Formula, Symmetry, Case, experimental value, Method, Remark, Theoretical smallest valence-to-conduction band gap at the same k-point [eV]
AgO2Sc, R3m, -, -, DFT-PBE, -, 1.798
Al2O3 (alumina), R3m, P = 7.5 GPa, Al2O3 (R-3c) at ambient pressure: band gap = 8.8 eV, RPBE, -, 4.458
MgSSe2TeZn3, Pm, -, -, PBE0, -, 2.314
tetragonal rutile tin dioxide, -, -, band gap = 3.7 eV (rutile), PBE0@PBE, -, 3.692
Pb2SSe, -, sheet, -, AM05, -, 1.435
Ag5BiS4, Cmc21, -, -, HSEsol, -, 1.069
CaMoO6Ti, P312, under uniaxial strain of -1% in the [0001] direction, -, DFT-PBE, -, 2.693
ZnSnO3, R-3, on the lattice of ZnGeO3, "unstrained ZnSnO3 (R-3): band gap = 3.7 eV (powder, optical absorption)", DFT-PBE, -, 2.251
MgZnSe2, Cm, "+1.6% biaxial strain in the (100) plane, other dimensions held", -, DFT (r2SCAN), -, 2.421
beta-tridymite SiO2, P63/mmc, -, "SiO2 (P42/mnm): optical gap = 8.75 eV (single crystal, 290 K, optical absorption threshold)", HSEsol, -, 7.163
SnSiO4, Cmmm, at 2 GPa, -, hybrid DFT (HSE06), -, 3.747
GeS4Sb2, R3m, (0001) in-plane biaxial strain of -0.75%, -, DFT (r2SCAN), -, 0.202
B2NP, Cm, (001) in-plane biaxial strain of +1.5%, -, HSE06@PBE, -, 1.962
GeS (germanium monosulfide), -, "atomically thin sheet, uniaxial Δa/a0 = -0.75%, with a the shortest lattice vector", -, HSE06@PBE, -, 2.582
TiO2 (titanium dioxide), P42/mnm, at the lattice parameters of SnO2, "unstrained TiO2 (rutile, P42/mnm): smallest direct gap = 3.2 eV", B3LYP, -, 3.215
TiSiN2O, Cc, -1.2% biaxial strain in the (010) plane, -, B3LYP, -, 4.192
As2K2S6Sn, P-3, at the lattice parameters of Tl2As2SnS6, -, DFT-PBE, -, 1.305
Ga2InN3, C2/m, -, -, DFT (LDA), doubtful: the gap is so narrow that the bands may be crossed or inverted, 0.301
Cd4S4SeZn, Cm, under uniaxial strain of +2.4% in the [010] direction, -, DFT-PBEsol, -, 0.989
GeSi5N8, Pm, +0.75% biaxial strain in the (001) plane, -, HSE06@PBE, -, 5.549
O8Ti3Zr, Pm, at the lattice parameters of Ti3GeO8, -, hybrid DFT (HSE06), -, 5.018
NbPO5 (niobium oxyphosphate), P4/nmm, -, -, DFT (r2SCAN), -, 3.930
AlGa3In2N6, Cm, (100) in-plane biaxial strain of +2.4%, -, HSE06@PBE, -, 1.917
HfZrO4, C2/m, -, -, DFT (r2SCAN), -, 4.930